Calculated properties

Formula, Space group, Case, Functional, Remark, Result, lab value
NiCo2Sn2 intermetallic, "Pmma, #51", using the NiCo2Ge2 cell parameters, PBEsol, -, density of states within about 0.2 eV of the Fermi level 0.667 states/eV per atom; spin polarisation near the Fermi level -0.57 %; largest spin moment on one atom 0.170 μB, -
C10H8FNO2S, "P-1, #2", -, HISS, -, calculated smallest direct gap 5.629 eV, -
FrRb2SbTe4, "I-42m, #121", -, r2SCAN, -, formation energy -0.82 eV per atom, -
cobalt platinum nickel silicide (CoPtNi2Si4), "Pm, #6", -, MACE-MPA-0 (machine-learned potential), -, volume 12.8 Å³ per atom, -
YCo2In intermetallic, "P63/mmc, #194", -, PBEsol, -, magnetic moment 0.42 μB per atom, -
cobalt palladium platinum telluride (CoPd2PtTe6), "R-3, #148", under 2 GPa, r2SCAN, doubtful, density of states within about 0.2 eV of the Fermi level 0.455 states/eV per atom, -
ordered NaMg0.5Cd0.5F3, "R3, #146", -, SevenNet-0 (machine-learned potential), without LO-TO splitting, highest zone-center phonon 457 cm⁻¹, -
rhombohedral cuprous ferrite, -, -, r2SCAN, -, volume 11.3 Å³ per atom, volume = 11.41 Å³/atom (diffraction)
In4NPBi2, "P3m1, #156", under 4 GPa, TM, doubtful, density of states within about 0.2 eV of the Fermi level 0.419 states/eV per atom, -
Sn6SiO8, "F-43m, #216", -, HSE06, -, calculated smallest direct gap 2.613 eV, -
B2PN, Pm, -, r2SCAN+rVV10, -, electron effective mass 0.81 electron masses, -
ordered RuSi0.5Ge0.5, "P3m1, #156", -, PET-OMAD-S (machine-learned potential), -, bulk modulus 235 GPa, -
GeBi2Te4, "R-3m, #166", "under biaxial strain of +2% in the (10-10) plane, other dimensions fixed", TASK, -, calculated band gap 1.20 eV, unstrained GeBi2Te4 (R-3m): optical gap = 0.23 eV (298 K)
LaYO2Te, "I4mm, #107", -, HSE06, -, lattice constant a 4.012 Å; lattice constant c 12.84 Å; density 6.228 g/cm³; mean distance to the nearest neighbour 2.524 Å; shortest distance from Te to its first shell of neighbours 3.505 Å; longest distance from Te to its first shell of neighbours 4.358 Å, -
ordered SnS1.5Se0.5, -, 2D sheet, GLLB-SC, -, calculated smallest direct gap 2.175 eV, -
Sr2CoN2O8, "C2/m, #12", -, HSE06, -, density 3.809 g/cm³; mean distance to the nearest neighbour 1.597 Å; lattice constant a 11.47 Å; lattice constant b 4.840 Å; lattice constant c 6.297 Å; β of the conventional cell 103.3 °, -
BaHfAsPO8, "Cm, #8", +1.6% isotropic strain within the (100) plane, mBJ, doubtful, hole mass (harmonic mean over directions) 5.927 m_e, -
manganese(II) fluoride (MnF2), "I4/mmm, #139", -, HSE06, -, largest spin moment on one atom 4.577 μB, "MnF2 (P42/mnm): ordered moment = 5.12 μB (for Mn, neutron powder diffraction)"
Ag2Cu7 intermetallic, "Immm, #71", -, optPBE-vdW, doubtful: it includes the strain energy of another functional's geometry, formation energy 0.08 eV per atom, -
C14H4S12, "P-1, #2", under 4 GPa, r2SCAN+D3(BJ), -, longest distance from C to its first shell of neighbours 1.352 Å; change in volume -15.61 %, -
ordered Mg0.5Cd0.5S, "P3m1, #156", -, PET-OMat-S (machine-learned potential), -, volume 24.6 Å³ per atom, -
ordered ZnSe0.5Te0.5, "R3m, #160", -, PET-OMat-S (machine-learned potential), -, bulk modulus 48 GPa, -
molybdenum diphosphide (MoP2), "C2/m, #12", "uniaxially strained by +2.4% along [001], zero transverse strain", LDA, -, calculated band gap 0.00 eV, "unstrained MoP2 (orthorhombic Cmc21): band gap = 0 eV (metallic, no gap)"
L12 TiPd3, -, "uniaxially strained by -3.6% along [111], zero transverse strain", rSCAN, -, "density of states within about 0.2 eV of the Fermi level 0.478 states/eV per atom; mean Fermi velocity 2.409 10⁵ m/s; energy relative to the unstrained cell 24.30 meV/atom; uniaxial stress, positive in tension -14.94 GPa", -
Zr2Au2C, R-3m, on the lattice of Ti2Au2C, HSE06, -, elastic constant C33 479.6 GPa; elastic constant C44 117.9 GPa; Poisson's ratio (Hill average) 0.345; longitudinal speed of sound in a polycrystal 5.453 km/s; transverse speed of sound in a polycrystal 2.650 km/s; elastic Debye temperature 362.7 K, -
PbTiAs2O8, "P-3, #147", using the BaTiAs2O8 cell parameters, DD-RSH-CAM, -, calculated smallest direct gap 5.814 eV; median energy of the optical transitions 9.433 eV, -
Y2Co4Si3P, "P4mm, #99", +2% strain applied along the [110] axis, PBEsol, -, volume 14.1 Å³ per atom, -
Hf5RhRu4, P4/mmm, -, r2SCAN, -, lattice constant a 3.237 Å; lattice constant c 16.05 Å; density 13.82 g/cm³; mean distance to the nearest neighbour 2.788 Å; shortest distance from Rh to its first shell of neighbours 2.800 Å; longest distance from Rh to its first shell of neighbours 2.800 Å, -
sodium indium titanium chloride (NaIn2TiCl6), "R-3, #148", -, PET-OMat-S (machine-learned potential), -, bulk modulus 16 GPa, -
PdNi3GeSi3, R3, -, SevenNet-0 (machine-learned potential), without LO-TO splitting, highest zone-center phonon 319 cm⁻¹, -
Cs2TiF2Br4, C2/m, -, B3PW91, -, calculated band gap 3.18 eV, -
magnesium lead tin selenide (MgPb3Sn2Se6), "P3m1, #156", +1% strain applied along the [11-20] axis, PBEsol, -, "energy relative to the unstrained cell 0.467 meV/atom; uniaxial stress, positive in tension 0.585 GPa", -